First-principles data

With r²SCAN, we obtain for Nb2C in Pbcn a density ρ of 7.80 g cm⁻³, an energy relative to competing phases of 17 meV atom⁻¹, an atomization energy per atom of 7.40 eV atom⁻¹ and a density of states at the Fermi energy of 0.38 per eV per atom. In the lab, Nb2C (hexagonal) shows a density of 7.8 g/cm³ (298 K). In the lab, Nb2C (hexagonal, P63/mmc) shows a cohesive energy of 8.1 eV per atom (atomization energy from thermochemical data at 298 K).
With derived from AMSET without the carriers' screening of phonons (r2SCAN's bands fitted to HSE06's, with spin-orbit coupling), and from the phonons' Boltzmann equation (r2SCAN+rVV10), we obtain for CaBi2Se4 in R-3m a peak p-type ZT at 600 K with the lattice thermal conductivity scaled from 300 K of 0.091.
Calculations on Ca3VN3 in Cmcm with HSE (remark: or more) yield a HSE06 hole effective mass along the heaviest direction of 50 m_e.
Calculations on NbMo3 in Fm-3m with r²SCAN yield a density ρ of 9.80 g cm⁻³, an energy relative to competing phases of -1 meV atom⁻¹, an atomization energy per atom of 5.92 eV atom⁻¹ and a density of states at the Fermi energy of 0.53 per eV per atom.
With r²SCAN, we obtain for LiNb3O8 in P2_1/c a computed smallest valence-to-conduction band separation at the same k-point of 3.65 eV. Measurements on it find a band gap of 3.71 eV (powder, diffuse reflectance).
With HSE, we obtain for Al4GeO8 in C2/m a lattice thermal conductivity along the a axis at 300 K from the Boltzmann transport equation with HSE06 of 16.05 W m⁻¹ K⁻¹, a bb component of the lattice thermal conductivity tensor at 300 K (BTE with HSE06 force constants) of 40.69 W m⁻¹ K⁻¹, a lattice part of the thermal conductivity parallel to c at 300 K (Boltzmann transport theory, HSE06 hybrid DFT) of 19.74 W m⁻¹ K⁻¹, a mean free path above which phonons carry half of the heat at 300 K (Boltzmann transport, HSE06) of 49.9 nm, a Tr(κL)/3 of the isotope-pure crystal at 300 K from the phonon Boltzmann equation with HSE06 of 26.84 W m⁻¹ K⁻¹ and a 4ph share of the total scattering rate of heat-carrying phonons at 300 K (HSE06 phonon BTE) of 2.8 %.
With r2SCAN, from the Fermi surface, we obtain for Sc3RuC4 in Immm a mean free-carrier plasma frequency ωpl of 2.85 eV.
With r2SCAN+rVV10, we obtain for CdAlSbSe in Pmn2_1 (temperature: 300) a lattice thermal conductivity along the most conductive direction at 300 K (BTE, r2SCAN) of 7.58 W m⁻¹ K⁻¹, a r2SCAN-BTE orientationally averaged lattice thermal conductivity at 300 K in the isotopically pure limit of 6.21 W m⁻¹ K⁻¹, a four-phonon scattering rate of heat-carrying phonons normalized to their total rate at 300 K (Boltzmann equation, r2SCAN functional) of 17.6 %, a mean free path above which phonons carry half of the heat at 300 K (Boltzmann transport, r²SCAN) of 154.3 nm, a κ_lat along the a axis at 300 K from the phonon Boltzmann equation in r2SCAN of 7.58 W m⁻¹ K⁻¹ and a lattice thermal conductivity along the b axis at 300 K (BTE, r2SCAN) of 4.75 W m⁻¹ K⁻¹.
Calculations on KCu5V3O13 in P-1 with r2SCAN+U yield an atomic volume of 12.0 Å³ per atom. When it is measured, the volume is 12.09 Å³/atom (diffraction).
With r2SCAN+U, we obtain for V2P3O10 in P2_1/m an atomic volume of 11.7 Å³ per atom.
Calculations on NaCa3MgFeSi4O14 in P1 with r2SCAN+U (remark: the magnetic order is undecided) yield a net magnetization of 0.21 Bohr magnetons per atom.
Calculations on Li2Fe3F8 in P4_332 (temperature: 300, grain: 20) with r2SCAN+U (remark: without scattering by spins) yield a lattice thermal conductivity along the most conductive direction at 300 K (BTE, r2SCAN+U) of 2.87 W m⁻¹ K⁻¹, an average lattice thermal conductivity of the isotopically pure crystal at 300 K (BTE, r2SCAN+U) of 2.87 W m⁻¹ K⁻¹, a BTE-calculated LTC along the a axis at 300 K using r2SCAN+U of 2.87 W m⁻¹ K⁻¹, a r2SCAN+U phonon thermal conductivity in the b direction at 300 K from the Boltzmann transport equation of 2.87 W m⁻¹ K⁻¹ and a phonon thermal conductivity in the c direction at 300 K from the BTE with r2SCAN+U force constants of 2.87 W m⁻¹ K⁻¹.